Calculated properties

- trigonal Hf2V [P-3m1]: PET-OMat-S (machine-learned potential) GH 41.06 GPa, Hill-averaged Young's modulus 109.6 GPa, elastic constant C11 160.2 GPa, elastic constant C12 72.16 GPa, elastic constant C13 86.25 GPa, elastic constant C33 189.8 GPa
- hexagonal Sc2Nb2Al3 [P6/mmm]: PET-MAD-S 1.6 (machine-learned potential) GH 71.31 GPa, Hill-averaged Young's modulus 174.1 GPa, elastic constant C11 198.8 GPa, elastic constant C12 45.69 GPa, elastic constant C13 60.21 GPa, elastic constant C33 207.5 GPa
- Be5Au [F-43m]: CHGNet 0.3.0 (machine-learned potential) GH 33.57 GPa, Hill-averaged Young's modulus 92.09 GPa, elastic constant C11 163.9 GPa, elastic constant C12 97.39 GPa, elastic constant C44 33.79 GPa, Poisson's ratio from the Hill-averaged bulk and shear moduli 0.372
- trigonal SnSi5C6 [P3m1]: MACE-MPA-0 (machine-learned potential) GH 131.3 GPa, Hill-averaged Young's modulus 322.0 GPa, elastic constant C11 389.4 GPa, elastic constant C12 116.3 GPa, elastic constant C13 77.35 GPa, elastic constant C33 445.6 GPa
- B1 AlN: PET-OMat-S (machine-learned potential) GH 187.5 GPa, Hill-averaged Young's modulus 441.3 GPa, elastic constant C11 378.7 GPa, elastic constant C12 151.8 GPa, elastic constant C44 262.6 GPa, Poisson's ratio from the Hill-averaged bulk and shear moduli 0.177 [lab value: AlN (P63mc): shear modulus 130 GPa (polycrystal, ultrasonic), Poisson's ratio 0.26; AlN (phase not stated): Young's modulus 320 GPa (ceramic, density 3.0 g/cm3)]
- rhombohedral Cu2ZrWO6 [R-3]: PET-MAD-S 1.6 (machine-learned potential) GH 67.30 GPa, Hill-averaged Young's modulus 182.4 GPa, Poisson's ratio from the Hill-averaged bulk and shear moduli 0.355, polycrystalline longitudinal sound velocity 6.372 km/s, transverse sound velocity vt of the polycrystalline aggregate 3.019 km/s, θD from the mean sound velocity 452.0 K
- orthorhombic Ta2Nb4AsP5 [Imm2]: PET-OMAD-S (machine-learned potential) GH 95.33 GPa, Hill-averaged Young's modulus 243.3 GPa
- tetragonal Re2HgGa [P4/mmm]: PET-OMat-S (machine-learned potential) GH 33.56 GPa, Hill-averaged Young's modulus 79.55 GPa, elastic constant C11 63.42 GPa, elastic constant C12 15.10 GPa, elastic constant C13 56.20 GPa, elastic constant C33 104.7 GPa
- trigonal CoNiPCl [P3m1]: PET-OMat-S (machine-learned potential) GH 16.76 GPa, Hill-averaged Young's modulus 46.17 GPa, elastic constant C11 67.85 GPa, elastic constant C12 41.04 GPa, elastic constant C13 55.85 GPa, elastic constant C33 200.2 GPa
- rhombohedral K4PCl [R-3m]: PET-OMAD-S (machine-learned potential) GH 5.41 GPa, Hill-averaged Young's modulus 13.71 GPa, elastic constant C11 21.04 GPa, elastic constant C12 7.80 GPa, elastic constant C13 7.20 GPa, elastic constant C33 9.56 GPa
- TaRuO4 [Cmmm]: CHGNet 0.3.0 (machine-learned potential) GH 38.11 GPa, Hill-averaged Young's modulus 107.0 GPa, Poisson's ratio from the Hill-averaged bulk and shear moduli 0.404, polycrystalline longitudinal sound velocity 5.347 km/s, transverse sound velocity vt of the polycrystalline aggregate 2.148 km/s, θD from the mean sound velocity 320.0 K
- orthorhombic TaZrTi2O8 [Cmm2]: SevenNet-0 (machine-learned potential) GH 79.64 GPa, Hill-averaged Young's modulus 210.5 GPa, Poisson's ratio from the Hill-averaged bulk and shear moduli 0.321, polycrystalline longitudinal sound velocity 7.202 km/s, transverse sound velocity vt of the polycrystalline aggregate 3.695 km/s, θD from the mean sound velocity 541.8 K
- double perovskite K2LiScF6, at p = 6 GPa: DFT-PBE GH 34.38 GPa, Hill-averaged Young's modulus 89.19 GPa, elastic constant C11 113.2 GPa, elastic constant C12 53.28 GPa, elastic constant C44 37.70 GPa
- ScBa2TaO6 [P4/mmm]: SevenNet-0 (machine-learned potential) GH 85.81 GPa, Hill-averaged Young's modulus 214.1 GPa, Poisson's ratio from the Hill-averaged bulk and shear moduli 0.248, polycrystalline longitudinal sound velocity 6.104 km/s, transverse sound velocity vt of the polycrystalline aggregate 3.535 km/s, θD from the mean sound velocity 479.9 K
- MgZnSi2Sb4 [I-4]: MACE-MPA-0 (machine-learned potential) GH 15.79 GPa, Hill-averaged Young's modulus 42.57 GPa, elastic constant C11 60.18 GPa, elastic constant C12 40.85 GPa, elastic constant C13 40.02 GPa, elastic constant C33 58.42 GPa
- C [Fd-3m]: DFT-PBE GH 523.0 GPa, Hill-averaged Young's modulus 1116 GPa, elastic constant C11 1054 GPa, elastic constant C12 117.8 GPa, elastic constant C44 563.1 GPa [lab value: shear modulus 533 GPa (diamond, polycrystal, 298 K), Young's modulus 1000 GPa (diamond), C11 1079 GPa (diamond, single crystal, 298 K, adiabatic), C12 125.2 GPa (diamond), C44 577.6 GPa (diamond, single crystal, isotopically enriched, 99.2% 13C, Brillouin scattering)]
- monoclinic CdMgW2O8 [P2]: SevenNet-0 (machine-learned potential) GH 44.96 GPa, Hill-averaged Young's modulus 120.1 GPa, Poisson's ratio from the Hill-averaged bulk and shear moduli 0.336, polycrystalline longitudinal sound velocity 5.080 km/s, transverse sound velocity vt of the polycrystalline aggregate 2.526 km/s, θD from the mean sound velocity 364.4 K
- delafossite CuAlO2 [R-3m]: DFT (LDA) GH 87.72 GPa, Hill-averaged Young's modulus 229.0 GPa, elastic constant C11 318.7 GPa, elastic constant C12 81.15 GPa, elastic constant C13 104.6 GPa
- monoclinic InGa3Al2P6 [Cm]: MACE-MPA-0 (machine-learned potential) GH 40.61 GPa, Hill-averaged Young's modulus 104.7 GPa
- zhangpeishanite (BaFCl): DFT-PBEsol GH 20.55 GPa, Hill-averaged Young's modulus 53.93 GPa, elastic constant C11 77.78 GPa, elastic constant C12 26.96 GPa, elastic constant C13 38.41 GPa [lab value: C11 71.9 GPa (sound velocities), C12 28.2 GPa (sound velocities), C13 31.9 GPa (sound velocities)]
- InGa2AlSe6 [Cm]: MACE-MPA-0+D3(BJ) (machine-learned potential) (remark: doubtful: it relaxed to a cell whose proportions differ from the given one's by over 8%) GH 20.84 GPa, Hill-averaged Young's modulus 55.54 GPa, Poisson's ratio from the Hill-averaged bulk and shear moduli 0.332, polycrystalline longitudinal sound velocity 3.942 km/s, transverse sound velocity vt of the polycrystalline aggregate 1.976 km/s, θD from the mean sound velocity 230.4 K
- cubic GeTe [Fm-3m]: DFT-PBEsol GH 46.23 GPa, Hill-averaged Young's modulus 109.1 GPa, elastic constant C11 174.5 GPa, elastic constant C12 -2.05 GPa, elastic constant C44 29.06 GPa [lab value: GeTe (R3m): shear modulus 23.4 GPa (ultrasonic pulse-echo time of flight), Young's modulus 50.9 GPa (resonant ultrasound spectroscopy at room temperature)]
- CrFeO3 [R32]: rigid-ion Morse (force field) GH 114.0 GPa, Hill-averaged Young's modulus 294.0 GPa, Poisson's ratio from the Hill-averaged bulk and shear moduli 0.290, polycrystalline longitudinal sound velocity 8.484 km/s, transverse sound velocity vt of the polycrystalline aggregate 4.614 km/s, θD from the mean sound velocity 719.4 K
- rhombohedral In6AlSb7 [R3]: SevenNet-l3i5 (machine-learned potential) GH 12.75 GPa, Hill-averaged Young's modulus 34.40 GPa, elastic constant C11 56.83 GPa, elastic constant C12 29.63 GPa, elastic constant C13 27.55 GPa, elastic constant C33 59.11 GPa